First-principles data

| compound | space group | system | measured | theory | cell volume per atom [A^3/atom] |
|---|---|---|---|---|---|
| chalcopyrite LiGaTe2 | I-42d | - | - | r2SCAN | 30.0 |
| Ta2Mo2O11 | R-3m, rhombohedral | pressure: 2 GPa | - | PBE+D3(BJ) | 14.9 |
| monoclinic HfO2 | P21/c | - | volume = 11.53 Å³/atom (diffraction) | WC | 11.4 |
| SrSc2NbO6 | R32 | at 6 GPa | - | PBE | 12.5 |
| MgMn2O4 | Cmc21, orthorhombic | - | MgMn2O4 (I41/amd): volume = 10.88 Å³/atom (diffraction) | SevenNet-l3i5 (machine-learned potential) | 10.1 |
| double perovskite Cs2NaYCl6 | - | pressure: 1 GPa | Cs2NaYCl6 (Fm-3m) at ambient pressure: volume = 30.97 Å³/atom (diffraction) | LDA | 27.3 |
| WMoSe4 | Pmma, orthorhombic | -1% equibiaxial strain in (100) | - | PBE+D3(BJ) | 19.4 |
| HfZr2SiO8 | Amm2, orthorhombic | - | - | r2SCAN | 10.8 |
| TaW3S4Se4 | P3m1 | -1.5% uniaxial strain along [1-100] | - | PBE+D3(BJ) | 18.8 |
| ZnCdGeO3 | P4mm, tetragonal | - | - | r2SCAN+rVV10 | 14.1 |
| Au4In | P-6m2 | - | - | PBEsol | 18.0 |
| GaAl2Sb3 | P3m1, trigonal | pressure: 2 GPa | - | PBEsol | 28.1 |
| RuNi3Ge2Si2 | Pm, monoclinic | -2% equibiaxial strain in (001) | - | PBEsol | 12.6 |
| SrCu2SnSe4 | Ama2, orthorhombic | - | - | PBE | 25.8 |
| Al2B4N3P3 | P3m1, trigonal | - | - | rev-vdW-DF2 | 12.0 |
| InGa2AlP4 | Cm | -2% biaxial strain in the (010) plane | - | PET-MAD-S 1.6 (machine-learned potential) | 21.0 |
| TaNbO5 | Pm, monoclinic | -0.75% axial strain in the [100] direction | - | PBE | 14.1 |
| CsHClF | Ima2, orthorhombic | -0.5% equibiaxial strain in (010) | - | PBEsol | 23.9 |
| 2H-WSe2 | - | -0.5% equibiaxial strain in (0001) | unstrained WSe2 (P63/mmc): volume = 20.26 Å³/atom (diffraction) | GFN1-xTB (tight binding) | 18.7 |
| NaBS2 | Pmc21, orthorhombic | - | NaBS2 (R-3c): volume = 20.65 Å³/atom (diffraction) | MACE-MPA-0 (machine-learned potential) | 21.6 |
| PbGe | F-43m | - | - | PET-OMat-S (machine-learned potential) | 33.5 |
| InAgB2C2 | P-3m1, trigonal | - | - | PBEsol | 10.9 |
| In2PAs | P-4m2, tetragonal | +4.5% axial strain in the [001] direction | - | PBEsol | 27.2 |
| SC16 GaAs | Pa-3 | at 4 GPa | GaAs (F-43m) at ambient pressure: volume = 22.59 Å³/atom (diffraction) | LDA | 19.5 |
| Y2ScInN4 | Cccm, orthorhombic | - | - | PET-OMat-S+D3(BJ) (machine-learned potential) | 13.2 |
| MgZnO2 | P3m1, trigonal | -1.5% equibiaxial strain in (0001) | - | SevenNet-l3i5 (machine-learned potential) | 12.1 |
| MgTiCo6C2 | P4/mmm | - | - | PBEsol | 10.3 |
| LiFe6SnGe3 | R3m, rhombohedral | - | - | PBE | 13.7 |
| SnSi3O8 | Pmm2 | - | - | MACE-MPA-0 (machine-learned potential) | 9.2 |
| Hg4SSeTe2 | P3m1, trigonal | +2.4% axial strain in the [0001] direction | - | r2SCAN | 32.0 |
| ZrSe2 | P42/nmc | - | - | PBEsol | 23.2 |
| ZnS | P63/mmc, hexagonal | - | ZnS (10-layer polytype, P63mc): volume = 19.76 Å³/atom (diffraction) | MACE-MPA-0+D3(BJ) (machine-learned potential) | 16.0 |